Computed values

- gallium aluminum phosphide (GaAlP2) (space group P3m1, #156), neutral P monovacancy (next to 1 Al and 3 Ga), supercell size: 36 atoms: PBEsol (remark: doubtful) net spin magnetic moment per cell 0.246 μB, maximum atom-resolved spin moment 0.022 μB
- GeSiO4 (space group Pmn21), (100) surface, 8.4 Å film: HSE06@PBE computed band gap 2.99 eV
- Mg3Zn2O5 (space group Immm), (010) surface, 8.5 Å film: HSE06@PBE computed band gap 4.20 eV
- aluminum gallium oxide (AlGaO3) (space group R3c, #161), neutral Al monovacancy, supercell size: 40 atoms: r2SCAN net spin magnetic moment per cell 3 μB, maximum atom-resolved spin moment 0.530 μB
- gallium aluminum arsenide (Ga2AlAs3) (space group P3m1, #156), Si dopant on a Ga site (site 1 of 2), on 1 of 8 sublattice sites: PBE (remark: doubtful) net spin magnetic moment per cell 0.279 μB, maximum atom-resolved spin moment 0.026 μB
- monoclinic Nb6C5 (space group C2/m): PBE average volume per atom 12.2 Å3/atom; vs measured: volume = 12.00 Å³/atom (diffraction)
- Heusler Co2MnGa (space group Fm-3m): PBEsol D(E) averaged from about 0.2 eV below to about 0.2 eV above EF 0.557 states/eV per atom, average Fermi velocity 1.899 10⁵ m/s, spin polarisation of the electronic states near the Fermi level 75.42 %, maximum atom-resolved spin moment 2.575 μB; vs measured: ordered moment = 3 μB (L21, for Mn)
- WMoGeSi3 (space group Amm2, #38), (010) surface plane, film thickness 4.6 Å: PW91 (remark: doubtful: it includes the strain energy of another functional's geometry) surface energy σ 1.94 J m-2
- zirconium titanium silicide (ZrTiSi2) (space group Pmn21, #31), neutral Zr interstitial, supercell size: 32 atoms: PBE D(E) averaged from about 0.4 eV below to about 0.4 eV above EF 0.429 states/eV per atom
- niobium arsenide (NbAs) (space group I41md, #109), (100) surface plane, film thickness 6.9 Å: r2SCAN vacuum work function 4.69 eV
- BiSbSe2Te (space group R3m, #160): PBE+D3(BJ) lattice parameter a 4.161 Å, cell length c 28.82 Å, mass density 7.105 g/cm³, average nearest-neighbor distance ⟨dNN⟩ 2.939 Å, avg. interlayer spacing 9.606 Å; vs measured: a = 4.16, c = 29.41 Å (powder XRD of crushed crystals)
- zirconium hafnium oxide (ZrHf3O8) (space group Cmmm, #65), (010) surface plane, film thickness 6.9 Å: LDA computed lowest direct band-gap energy E_dir 3.671 eV
- Ga3As2Sb (space group P3m1, #156), neutral As-on-Sb antisite defect (site 2 of 2), 36-atom simulation cell, with respect to the elemental phases: PBE energy of formation -0.48 eV
- SbI3F8 (space group P-1, #2): PBEsol+D3 conduction-band effective mass 2.88 m0
- AgAl (space group P-6m2), (11-20) surface, 5.8 Å film: revPBE+D3(BJ) (remark: doubtful) D(E) averaged from about 0.2 eV below to about 0.2 eV above EF 0.325 states/eV per atom
- MgO (space group Fm-3m), (001) surface, 12.7 Å film: r2SCAN computed lowest direct band-gap energy E_dir 4.237 eV; vs measured: bulk MgO (magnesia, Fm-3m): band gap = 7.8 eV
- copper iridium osmium oxide (Cu2IrOsO6) (space group R-3, #148): PBE+U (remark: doubtful: it includes the strain energy of another functional's geometry) excess enthalpy over a mechanical mixture of R-3c CuOsO3 and R-3c CuIrO3 -17.55 meV atom⁻¹
- dhcp Co, (0001) surface plane, film thickness 9.9 Å: r2SCAN vacuum work function 5.05 eV; vs measured: Co (hcp, P63/mmc): work function = 5.1 eV ((0001) face, 300 K, photoemission)
- bismuth antimonide (Bi5Sb3) (space group R3m, #160), As dopant on a Sb site, on 1 of 12 sublattice sites: revTPSS (remark: doubtful: it includes the strain energy of another functional's geometry) substitution energy E_sub 0.06 eV
- gold iodide (AuI) (space group P42/ncm, #138), freestanding sheet, 3L: rVV10 conduction band minimum below the vacuum level 3.59 eV
- bismuth aluminum oxide (BiAl3O6) (space group R3, #146): PBE lattice parameter a 5.142 Å, cell length c 13.57 Å
- Ti3CN2 (space group P-3m1, #164), neutral N monovacancy, supercell size: 24 atoms: PBE D(E) averaged from about 0.4 eV below to about 0.4 eV above EF 0.376 states/eV per atom
- SrHg (space group Pm-3m): PBEsol D(E) averaged from about 0.4 eV below to about 0.4 eV above EF 0.677 states/eV per atom
- Na2ClBr (space group R-3m, #166), (10-10) surface plane, film thickness 10.8 Å: PET-OMAD-S (machine-learned potential) surface energy σ 0.47 J m-2